1. Gd3O in P6322: SevenNet-l3i5 (machine-learned potential) (remark: without LO-TO splitting) top zone-centre optical mode 186 cm⁻¹
2. Co3Pd8 in C2/m: EAM (force field) (remark: without LO-TO splitting) top zone-centre optical mode 237 cm⁻¹
3. α-tetrathiafulvalene (C6H4S4), at a pressure of 2 GPa: r2SCAN+D3(BJ) (remark: without LO-TO splitting) top zone-centre optical mode 3241 cm⁻¹
4. ReMoP2 in P63/mmc: PET-OMat-S (machine-learned potential) (remark: without LO-TO splitting) top zone-centre optical mode 459 cm⁻¹
5. Ru: EAM (force field) (remark: without LO-TO splitting) top zone-centre optical mode 318 cm⁻¹
6. NdSBr in P4/nmm: PBEsol (remark: without LO-TO splitting) top zone-centre optical mode 263 cm⁻¹
7. TiPtSn in P63/mmc: PET-MAD-S 1.6 (machine-learned potential) (remark: without LO-TO splitting) top zone-centre optical mode 219 cm⁻¹
8. Nb4CrCuB4 in P4/m: PET-OMat-S (machine-learned potential) (remark: without LO-TO splitting) top zone-centre optical mode 709 cm⁻¹
9. Ge6SSe3Te2 in P3m1: PET-MAD-S 1.6 (machine-learned potential) (remark: without LO-TO splitting) top zone-centre optical mode 252 cm⁻¹
10. C2H2Cl4 in P21/c, at a pressure of 2 GPa: r2SCAN+D3(BJ) (remark: without LO-TO splitting) top zone-centre optical mode 3121 cm⁻¹
11. Ti3Mo5 in P4/mmm: PBEsol (remark: without LO-TO splitting) top zone-centre optical mode 277 cm⁻¹
12. Ag8Sn3 in C2/m: r2SCAN (remark: without LO-TO splitting) top zone-centre optical mode 135 cm⁻¹
13. TaSnSe2 in P63/mmc: HSE06 (remark: without LO-TO splitting) top zone-centre optical mode 288 cm⁻¹
14. La2Ni3MnGe4 in P-4m2: PET-OMat-S (machine-learned potential) (remark: without LO-TO splitting) top zone-centre optical mode 239 cm⁻¹
15. CsSe3Cl in R3m: PBEsol (remark: without LO-TO splitting) top zone-centre optical mode 297 cm⁻¹
16. PdS in P63/mmc: MACE-MPA-0 (machine-learned potential) (remark: without LO-TO splitting) top zone-centre optical mode 200 cm⁻¹; vs experiment: PdS (tetragonal PdS, P42/m): highest zone-centre phonon = 400.1 cm⁻¹ (ceramic, 10 K, Raman scattering)
17. Na2ScAsSe2S2 in P2/m: PET-MAD-S 1.6 (machine-learned potential) (remark: without LO-TO splitting) top zone-centre optical mode 297 cm⁻¹
18. CBr4N2S3 in Pna21, at a pressure of 2 GPa: rVV10 (remark: without LO-TO splitting) top zone-centre optical mode 1296 cm⁻¹
19. MgHgSn2As4 in I-4: MACE-MPA-0 (machine-learned potential) (remark: without LO-TO splitting) top zone-centre optical mode 275 cm⁻¹
20. LuFeNO in P4/mmm: HSE06 (remark: without LO-TO splitting) top zone-centre optical mode 553 cm⁻¹
21. C2H6N4Se2 in P21/c, at 4.5 GPa: r2SCAN+D3(BJ) (remark: without LO-TO splitting) top zone-centre optical mode 3383 cm⁻¹
22. CsCdInCl6 in P312: PBEsol (remark: without LO-TO splitting) top zone-centre optical mode 262 cm⁻¹
23. B7PAs2Sb4 in R3m: PET-OMAD-S (machine-learned potential) (remark: without LO-TO splitting) top zone-centre optical mode 747 cm⁻¹
24. MgZn5Se2Te4 in P3m1: PET-OMat-S (machine-learned potential) (remark: without LO-TO splitting) top zone-centre optical mode 293 cm⁻¹
25. Nb6CuP2 in P-62m: HSE06 (remark: without LO-TO splitting) top zone-centre optical mode 371 cm⁻¹
26. Ti2Br5F in Amm2: rVV10 (remark: without LO-TO splitting) top zone-centre optical mode 456 cm⁻¹
27. Cd2Zn3S2Te3 in R3m: PET-OMat-S+D3(BJ) (machine-learned potential) (remark: without LO-TO splitting) top zone-centre optical mode 311 cm⁻¹
28. In6N2P3As in P3m1: PBEsol (remark: without LO-TO splitting) top zone-centre optical mode 505 cm⁻¹
29. C23H25NO4 in P-1, at a pressure of 2 GPa: rVV10 (remark: doubtful: the cell isn't fully relaxed; without LO-TO splitting) top zone-centre optical mode 3175 cm⁻¹
30. Ca3ZnO4 in Amm2: PBEsol (remark: without LO-TO splitting) top zone-centre optical mode 526 cm⁻¹
31. Ti3Ru5Al4 in Pmm2: MACE-MPA-0 (machine-learned potential) (remark: without LO-TO splitting) top zone-centre optical mode 378 cm⁻¹
32. AlBN2 in P3m1, under biaxial strain of +1.5% in the (0001) plane: PBEsol (remark: without LO-TO splitting) top zone-centre optical mode 1016 cm⁻¹